First-principles data

In experiments on unstrained SiC (2H, P63mc), the band gap is 3.3 eV (298 K, indirect, approximate). Calculations on 2H-SiC in P63mc (-1.2% uniaxial strain along [1-100]) with HSE06@PBE yield a theoretical band gap of 3.1 eV.

Experimentally, MgZnO2 (alloy, P63mc) has a band gap of 4.5 eV (film). Calculations on MgZnO2 in P4/mmm, no. 123 with HSE06@PBE yield a theoretical band gap of 3.5 eV.

With DFT-LDA, we obtain for Li8TiO6 in R-3, no. 148 a theoretical band gap of 3.3 eV.

Experiment gives unstrained NaBiO3 (R-3) a band gap of 2.6 eV. With HSE06@PBE, we obtain for NaBiO3 in R-3 (on the lattice of NaNbO3) a theoretical band gap of 3.1 eV.

With r2SCAN+rVV10, we obtain for TaNbN2 in Pm a theoretical band gap of 0.0 eV.

Calculations on PbGeCTe in R3m, no. 160 (on the lattice of PbGeCSe) with rev-vdW-DF2 yield a theoretical band gap of 0.0 eV.

Calculations on GeSi5N8 in Pm, no. 6 (-1.5% biaxial strain in the (001) plane) with GFN1-xTB (tight binding) yield a theoretical band gap of 4.0 eV.

Calculations on TiNbMo2 in Imm2, no. 44 (-2.25% biaxial strain in the (001) plane, other dimensions held) with GGA-PBE yield a theoretical band gap of 0.0 eV.

Experiment gives Ba2ZrTiO6 (alloy, Pm-3m) a band gap of 3.3 eV (diffuse reflectance). Calculations on Ba2ZrTiO6 in P4mm, no. 99 with r2SCAN+rVV10 yield a theoretical band gap of 2.8 eV.

In the lab, unstrained V3As (A15, Pm-3n) shows a band gap of 0 eV (a metal, no gap). With GGA-PBEsol, we obtain for A15 V3As (+1% biaxial strain in the (110) plane) a theoretical band gap of 0.0 eV.

Calculations on a sheet of MoWTe4 with HSE06@PBE yield a theoretical band gap of 1.7 eV.

With HSE06@PBE, we obtain for Hf4Sn2SiGeO16 in P-4m2, no. 115 (+1.6% uniaxial strain along [110]) a theoretical band gap of 5.0 eV.